Ga<sub>4</sub>GeS<sub>8</sub> (C2/m, No. 12) by PBE+D3(BJ) → hole mass (harmonic mean over directions) 1.159 m_e
SnGeSi2O8 (Pm), -1% biaxial strain in the (010) plane by PBE → volume 9.4 Å³/atom
PbSi5C3Ge3 (P3m1), +0.75% uniaxial strain along [1-100] by r2SCAN → calculated band gap 0.00 eV
ordered Sn<sub>0.125</sub>Ge<sub>0.875</sub> (Pmm2, No. 25), +1.6% biaxial strain in the (001) plane by PBE → calculated band gap 0.00 eV [observed: Sn0.125Ge0.875 (alloy, Fd-3m): band gap 0.46 eV (film, 295 K, photoluminescence peak)]
AlGaSe<sub>2</sub>Te (R3m, No. 160) by PBE+D3(BJ) → formation energy -0.49 eV/atom
Sn (Ia-3) by PBE → volume 33.3 Å³/atom [observed: Sn (I41/amd): volume 27.05 Å³/atom (diffraction)]
Sc2GaAlO6 (R3) by SevenNet-l3i5 (machine-learned potential) → shear modulus (Hill average) 80.06 GPa, Young's modulus (Hill average) 208.6 GPa, elastic constant C11 325.8 GPa, elastic constant C12 159.9 GPa, elastic constant C13 102.1 GPa, elastic constant C33 242.7 GPa
ordered AlTe0.5Se0.25S0.25 (P3m1), -2% uniaxial strain along [1-100] by HSE06@PBE → calculated band gap 1.24 eV
CuAu-ordered GaAs<sub>0.5</sub>Sb<sub>0.5</sub> (P-4m2, No. 115), +3% uniaxial strain along [001] by PBE+D3(BJ) → volume 26.4 Å³/atom
HfPtSi (F-43m) by GW (G0W0 from PBEsol) → calculated smallest direct gap 2.640 eV
Au<sub>2</sub>InPdSn (P3m1, No. 156) by PBE → volume 21.6 Å³/atom
monoclinic HfO<sub>2</sub> by vdW-DF-C09 → formation energy -3.83 eV/atom [observed: formation enthalpy -1145 kJ/mol (298 K, Barin thermochemical tables)]
KSrVO4 (Pnma), +3% biaxial strain in the (100) plane, other dimensions held by rSCAN (remark: doubtful) → electron effective mass 5.13 m_e
PbSiGe2 (P3m1), -0.75% uniaxial strain along [11-20] by PBEsol → density of states within about 0.2 eV of the Fermi level 0.145 states/eV per atom, energy relative to the unstrained cell 0.447 meV/atom, uniaxial stress, positive in tension -0.639 GPa
Ag7CuNi4Sn4 (Pm) by LDA (remark: doubtful: it includes the strain energy of another functional's geometry) → formation energy 0.09 eV/atom
CoCuTi<sub>2</sub> (P4/mmm, No. 123), +1% uniaxial strain along [100] by PET-OMat-S (machine-learned potential) → volume 13.8 Å³/atom